| Crystal | Symmetry | Case | Method | Remark | Atomic volume [Å^3/atom] | expt. |
|---|---|---|---|---|---|---|
| Ga4PN3 | P-43m | at 15 GPa | SevenNet-l3i5+D3(BJ) (machine-learned potential) | - | 12.0 | - |
| HfGeSi2O8 | Imm2 | - | PET-MAD-S 1.6+D3(BJ) (machine-learned potential) | - | 9.3 | - |
| WReS4 | P21/m | at 6 GPa | PBE+D3(BJ) | - | 16.2 | - |
| Ga4PAs2Sb | Pm | -0.5% biaxial strain in the (100) plane | GFN1-xTB (tight binding) | - | 24.6 | - |
| Sr2TiRuO6 | I4/m | - | r²SCAN | - | 12.0 | - |
| Ta3MnAl2B | Fd-3m | - | PBE | - | 14.5 | - |
| TaNbW2O8 | Pm | uniaxial strain ε = +3% along [001] | r²SCAN | - | 11.4 | - |
| NaLiB2O4 | I-4 | uniaxial strain ε = -1.2% along [110] | PET-OMat-S (machine-learned potential) | - | 8.1 | - |
| MgLa2O4 | I4/mmm | - | PBEsol | - | 13.3 | - |
| ZrNbN2 | P4/mmm | - | PET-OMAD-S (machine-learned potential) | - | 11.1 | - |
| InAlSb2 | Cm | uniaxial strain ε = -1% along [010] | PBEsol | - | 25.3 | - |
| ZrSnS4 | Cmmm | - | AM05 | - | 23.0 | - |
| PbZnSeTe | Fmmm | at a pressure of 2 GPa | PET-OMat-S (machine-learned potential) | doubtful: it relaxed to a cell whose proportions differ from the given one's by over 8% | 26.8 | - |
| TiPt2NiSi4 | Pm | uniaxial strain ε = +2% along [010] | PBE | - | 14.9 | - |
| Zn2Cd3Sn3O8 | P4mm | at a pressure of 4 GPa | PBE+D3(BJ) | - | 13.5 | - |
| MgMnOSe | Pm | - | PBE | - | 15.4 | - |
| AgAuCd2Bi2 | R3m | - | SevenNet-l3i5 (machine-learned potential) | - | 26.2 | - |
| Pt4SiGe3 | Pm | - | PBEsol | - | 15.9 | - |
| NbMo2CN2 | P-6m2 | - | PBEsol | - | 10.2 | - |
| Hf5VC4 | P-3m1 | - | PBEsol | - | 14.1 | - |
| AgCu5Sn2 | Pm | uniaxial strain ε = +0.75% along [100] | PET-OMAD-S (machine-learned potential) | - | 14.6 | - |
| Ga3AlAs4 | Amm2 | - | PBEsol | - | 23.0 | - |
| Ge | Ia-3 | at a pressure of 2.5 GPa | PBE | - | 21.2 | Ge (Fd-3m) at ambient pressure: volume 22.64 Å³/atom (298 K, diffraction) |
| CsRbSCl6 | I-4m2 | - | WC | - | 27.6 | - |